Simulation summary

formula & symmetry & system & theory & remark & result & expt. \\
\hline
fcc Cu & - & Co at a substitutional site, 1/27 substitution & GGA-PBEsol & - & substitutional energy 0.62 eV & - \\
Ge5Si & Imm2 & (100) surface, 4.0 Å film, hydrogen-capped & DFT-LDA & - & VBM depth below vacuum 4.64 eV & - \\
NaBiS$_{2}$(11$\bar{2}$0) surface & R$\bar{3}$m & thickness t = 6.0 Å & PBE+D3(BJ) & - & VBM depth below vacuum 4.49 eV & - \\
Sc3Ga2N5 & I4/mmm & (110) surface, 4.4 Å film & GGA-PBEsol & - & electron affinity 3.33 eV & - \\
ordered TiGe$_{0.5}$Si$_{1.5}$ & C2 & - & RPBE & doubtful: it includes the strain energy of another functional's geometry & ΔE$_{f}$ -0.44 eV/atom & - \\
layered alpha-LiAlO$_{2}$(11$\bar{2}$0) surface & - & thickness t = 4.2 Å & GGA-PBE & - & electron affinity 2.68 eV & - \\
ordered Si$_{0.5}$Ge$_{0.5}$ & Fm$\bar{3}$m & - & r²SCAN & - & K$_{0}$ 90 GPa & - \\
Ta$_{2}$O$_{5}$(010) surface & Cmmm & thickness t = 6.5 Å & GGA-PBE & - & VBM depth below vacuum 5.58 eV & - \\
B4 ZnO & - & neutral O self-interstitial, 36-atom simulation cell & GGA-PBE & - & largest displacement of a host atom 0.734 Å & - \\
Au & Fm-3m & neutral C interstitial, 27-atom cell, from the pure elements & GGA-PBEsol & doubtful & energy of formation 4.45 eV & - \\
rocksalt InN(001) surface & Fm$\bar{3}$m & thickness t = 7.1 Å & GGA-PBEsol & doubtful: it includes the strain energy of another functional's geometry & E$_{surf}$ 0.96 J/m2 & - \\
rock-salt SnSe & Fm-3m & - & GGA-PBE & - & lattice parameter a 6.062 Å; mass per unit volume 5.894 g/cc; average nearest-neighbor distance 3.031 Å; average distance from Sn to its 6 nearest neighbors 3.031 Å & a = 6.02 Å (halite, 298 K); SnSe (orthorhombic distorted rock salt, Pnma): density 6.18 g/cm³ (300 K) \\
SnGeSe2 & Pmc21 & - & HSE06@PBE & - & computed minimum direct energy gap 1.414 eV & - \\
TiZrS$_{2}$Se$_{2}$ & P$\bar{3}$m1 & neutral missing Se atom, 24-atom simulation cell & rev-vdW-DF2 & - & mean density of states in a window of roughly ±0.4 eV centred on E$_{F}$ 0.528 states/eV per atom & - \\
Co$_{2}$NiSi$_{6}$ & P$\bar{3}$m1 & - & GGA-PBE & - & mean density of states in a window of roughly ±0.4 eV centred on E$_{F}$ 0.228 states/eV per atom & - \\
Pt4Si3Ge & Pm & - & PET-OMat-S (machine-learned potential) & - & highest Γ-point phonon frequency of the simulation cell 392.1 1/cm; energy of mixing ΔE$_{mix}$ (reference states: PtSi and PtGe, both in space group Pnma) 5.029 meV per atom & - \\
TaN & - & (10$\bar{1}$0)-oriented slab, thickness of about 8 Å, with substitution of the outermost Ta by Hf & WC & - & mean density of states in a window of roughly ±0.2 eV centred on E$_{F}$ 0.346 states/eV per atom & - \\
VNbO$_{4}$ & I4$_{1}$md & - & GGA-PBEsol & - & mean density of states in a window of roughly ±0.4 eV centred on E$_{F}$ 0.407 states/eV per atom; near-E$_{F}$ spin polarization 76.11 %; max. atomic spin moment m$_{s}$ 1.285 μB & - \\
MoGeSi(100) surface & I4mm & thickness t = 8.2 Å & DFT-LDA & - & mean density of states in a window of roughly ±0.2 eV centred on E$_{F}$ 0.662 states/eV per atom & - \\
CrB-type NiB & - & - & GGA-PBE & - & mean density of states in a window of roughly ±0.2 eV centred on E$_{F}$ 0.298 states/eV per atom; mean Fermi speed 4.571 10⁵ m/s & - \\
TiCrC$_{2}$(11$\bar{2}$0) surface & R$\bar{3}$m & thickness t = 4.4 Å & PET-OMat-S (machine-learned potential) & - & E$_{surf}$ 2.74 J/m2 & - \\
GaP & - & (110)-oriented slab, thickness of about 12 Å, with substitution of the outermost P by N & GGA-PBE & - & E$_{vac}$ − E$_{F}$ 4.86 eV & - \\
AlScGaN$_{3}$(110) surface & I4mm & thickness t = 8.6 Å & GGA-PBE & - & electron affinity 2.51 eV & - \\
Zr$_{2}$InC MAX phase(11$\bar{2}$0) surface & P6$_{3}$/mmc & thickness t = 5.0 Å & DFT-LDA & - & mean density of states in a window of roughly ±0.2 eV centred on E$_{F}$ 0.769 states/eV per atom & - \\
Y$_{8}$Bi$_{3}$SbS$_{6}$ & P$\bar{6}$m2 & - & GGA-PBEsol & - & energy of mixing ΔE$_{mix}$ (reference states: Y$_{4}$Sb$_{2}$S$_{3}$ and Y$_{4}$Bi$_{2}$S$_{3}$, both in space group P$\bar{6}$m2) 4.817 meV per atom & - \\
orthorhombic Cd2Zn2SSeTe2 & Pmm2 & - & GGA-PBEsol & - & harmonic mean of the directional hole effective masses 0.159 m₀ & - \\
GeSiO4 & Pmn21 & - & r²SCAN & - & CBM effective mass 0.40 m₀ & - \\
orthorhombic FeS$_{2}$(010) surface & - & thickness t = 13.5 Å & GGA-PBE & doubtful & E$_{surf}$ 1.19 J/m2 & - \\
Si$_{3}$CGe$_{2}$(11$\bar{2}$0) surface & P3m1 & thickness t = 3.6 Å & DFT-LDA & - & electron affinity 4.57 eV & - \\
Al$_{6}$AsP$_{2}$Sb$_{3}$ & Cm & Si replacing As, 1/4 substitution & SevenNet-l3i5 (machine-learned potential) & - & substitutional energy 1.37 eV & - \\
zincblende CdTe(110) surface & - & thickness t = 9.4 Å & GGA-PBE & - & VBM depth below vacuum 5.31 eV & ionisation energy 5.8 eV ((110) face) \\
BiSbTe$_{3}$ & R3m & - & PBE+D3 & - & ΔE$_{f}$ -0.18 eV/atom & - \\